Simulation summary

YSc5WO12 in P1, -2% biaxial strain in the (001) plane / PET-OMAD-S (machine-learned potential) / V/N: 11.3 Å³ per atom
Mg₂Zn₃S₄Te in R3m, -0.75% biaxial strain in the (0001) plane / GGA-PBEsol (remark: doubtful: differences from other cells or methods may come from unequal k-meshes, smearings or other settings; without LO-TO splitting) / highest phonon wavenumber at q = 0 (without LO–TO splitting): 385 1/cm
Be3CdSe2Te2 in R3m / GGA-PBEsol / formation energy: -0.47 eV/atom
CaLaAuZn intermetallic in F-43m / MACE-MPA-0 (machine-learned potential) / V/N: 25.7 Å³ per atom
Ba₂VSbO₆ in Fm-3m / SCAN / magnetic moment per atom: 0.20 μB per atom
K2Na2ZrS3Se in Cm / PET-OMat-S (machine-learned potential) (remark: without LO-TO splitting) / highest phonon wavenumber at q = 0 (without LO–TO splitting): 367 1/cm
Cs₂KYCl₆ (cesium potassium yttrium chloride) in Fm-3m / r²SCAN / lowest zone-center optical phonon frequency (negative if imaginary): -40.01 1/cm / direction-averaged optical dielectric constant: 2.486 / static refractive index n(0) averaged over directions: 1.577 / signed birefringence (nε − nω): 0.000
Rb₄Sr₄AsPBi₂ in I4mm / TM / V/N: 42.0 Å³ per atom
KRhTe₂ (potassium rhodium telluride) in R-3m / BEEF-vdW / lowest zone-center optical phonon frequency (negative if imaginary): 83.49 1/cm
ordered Cd₀.₅Zn₀.₅S in R3m, -0.8% uniaxial strain along [0001] / r²SCAN / energy relative to the unstrained structure: 0.466 meV atom⁻¹ / uniaxial stress (+ tensile, − compressive): -0.738 GPa
Rb₂NaTa₃O₉ (rubidium sodium tantalum oxide) in P-3m1 / r²SCAN / formation energy: -2.84 eV/atom
ordered Sn₀.₂₅Ge₀.₇₅ in R3m, +1.5% biaxial strain in the (0001) plane, other dimensions held / r²SCAN / mean nearest-neighbour (NN) spacing: 2.531 Å / shortest Sn–neighbor distance in the first coordination shell: 2.623 Å / maximum distance from Sn to its first-shell neighbors: 2.668 Å
PdAg₅ intermetallic in P2/m / r²SCAN / a: 4.083 Å / unit-cell edge length b: 4.073 Å / c-axis length: 6.402 Å / density ρ: 10.63 g/cm^3 / mean nearest-neighbour (NN) spacing: 2.855 Å / mean bond length at the Pd site for 12-fold coordination: 2.866 Å
Sr2Ca2Mg2Sb3As in Cm / r²SCAN+D3(BJ) / V/N: 30.0 Å³ per atom
Pb₄HgSe₃Te₂ in R3m / HSE / formation energy: -0.43 eV/atom
PtAu₅ intermetallic in Cmmm, -2.4% biaxial strain in the (100) plane / r²SCAN / maximum distance from Au to its first-shell neighbors: 2.953 Å / (100) out-of-plane strain: 3.649 %
MgCuAl intermetallic in I4mm, on the lattice of MgZnAl / GGA-PBEsol (remark: doubtful) / mean Fermi velocity ⟨vF⟩: 9.662 10⁵ m/s
Pb₄SbBiO in I4mm / GGA-PBEsol / density of states within about 0.2 eV of the Fermi energy: 0.225 states/eV per atom
CsRbCd₂P₂ (cesium rubidium cadmium phosphide) in P4mm, +0.8% biaxial strain in the (001) plane / r²SCAN / lowest zone-center optical phonon frequency (negative if imaginary): 60.29 1/cm
HfZr₂PbO₈ (hafnium zirconium lead oxide) in I-42m, at 5 GPa / r²SCAN / theoretical VBM–CBM gap: 2.73 eV
K₂HgBrCl₃ in Cm / GGA-PBEsol / Voigt–Reuss–Hill shear modulus: 7.74 GPa / Hill-averaged Young's modulus: 20.13 GPa / maximum zone-centre vibrational frequency of the computational cell: 253.4 1/cm / isotropic Poisson ratio (VRH): 0.300 / longitudinal wave velocity of the polycrystalline aggregate: 2.692 km/s / S-wave velocity of the polycrystalline material: 1.440 km/s
wolframite-type GaTaO4 in P2/c, +2.4% biaxial strain in the (001) plane, other dimensions held / HSE / theoretical VBM–CBM gap: 5.06 eV [measured: unstrained GaTaO4 (P2/c): band gap 4.61 eV (powder, diffuse reflectance)]
TiSi₂C₃ in I-4m2 / r²SCAN0 / theoretical lowest direct band-gap energy E_dir: 2.588 eV
Ta₂Co₃Cu intermetallic in R-3m, +6.75% shear strain between [0001] and [1-100] / r²SCAN / lowest zone-center optical phonon frequency (negative if imaginary): -79.69 1/cm